Computed values

When Ba<sub>3</sub>PbTi<sub>2</sub>O<sub>9</sub> (P4mm) (pressurized to 15 GPa) is calculated with AM05, the CBM effective mass is 0.33 m_0.
We ran GGA-PBEsol on InAuO (P4/mmm) and found that its N(E) within ~0.2 eV of E<sub>F</sub> is 0.326 states/eV per atom and its average electron speed at the Fermi level is 6.365 10⁵ m/s.
We ran GGA-PBE on Ga-jadeite (NaGaSi<sub>2</sub>O<sub>6</sub>) (+0.75% [010] uniaxial strain) and found that its elastic strain energy is 0.226 meV/atom and its σ (uniaxial, tension positive) is 1.108 GPa.
When Ga5PAs4 (R3m) (-0.5% biaxial strain in the (0001) plane) is calculated with SevenNet-l3i5 (machine-learned potential), the elastic strain energy is 0.475 meV/atom and the avg. in-plane stress (+ = tension) is -0.660 GPa.
When PdPtNi<sub>2</sub> (P2/m) is calculated with GGA-PBEsol, the total magnetic moment per atom is 0.50 μB per atom.
When CdZnPbO<sub>4</sub> (Pmma) is calculated with r²SCAN, the lowest zone-center optical phonon frequency (negative if imaginary) is 49.59 cm⁻¹.
When MgCo<sub>2</sub> (P6<sub>3</sub>/mmc) (FM spin arrangement) is calculated with GGA-PBE (remark: doubtful: it includes the strain energy of another functional's geometry), the E<sub>form</sub> is 0.04 eV atom⁻¹.
When Li<sub>2</sub>MnCr<sub>3</sub>O<sub>8</sub> (P6<sub>3</sub>mc) (same cell size and shape as Li<sub>2</sub>MnV<sub>3</sub>O<sub>8</sub>) is calculated with r²SCAN, the N(E) within ~0.4 eV of E<sub>F</sub> is 0.288 states/eV per atom, the spin polarisation in the vicinity of the Fermi level is 100 % and the highest spin moment of any atom is 3.386 Bohr magnetons.
We ran PET-OMat-S (machine-learned potential) on manganese silicon nitride (MnSiN<sub>2</sub>) (Pna2<sub>1</sub>) (+1% (010) biaxial strain) and found that its volume per atom is 11.2 Å^3/atom. In the lab, unstrained MnSiN2 (Pna21) shows a volume of 10.83 Å³/atom (diffraction).
When InGaO<sub>3</sub> (R3c) (under uniaxial strain of +1.6% in the [11-20] direction, other dimensions fixed) is calculated with GGA-PBEsol, the average nearest-neighbour interatomic distance is 1.986 Å, the minimum first-shell coordination distance d<sub>min</sub> of Ga is 1.947 Å and the d<sub>max</sub> from Ga to its first coordination shell is 2.134 Å.
When a sheet of HfSTe (-0.5% biaxial strain in its plane) is calculated with GGA-PBEsol (remark: without LO-TO splitting), the highest-frequency Γ mode without LO–TO splitting is 299 cm⁻¹.
When 4H-Si (P63/mmc) is calculated with GGA-PBE, the hole conductivity effective mass (directional harmonic mean) is 0.281 m_0. Measurements on Si (Fd-3m) find a hole mass of 0.537 m_e.
When Hf<sub>2</sub>AgIn (P4mm) is calculated with DFT-LDA, the lowest zone-center optical phonon frequency (negative if imaginary) is 87.06 cm⁻¹.
When PbSn<sub>4</sub>S<sub>5</sub> (I4/mmm) is calculated with HSE (remark: doubtful: the gap is so narrow that the bands may be crossed or inverted), the computed energy band gap is 0.13 eV.
When Zn<sub>2</sub>AsH (P4/mmm) is calculated with PET-OMAD-S (machine-learned potential), the E<sub>form</sub> is 0.12 eV atom⁻¹.
We ran DFT-LDA on Al2AsP (P-4m2) (+1.5% uniaxial strain along [001]) and found that its static dielectric constant is 11.0.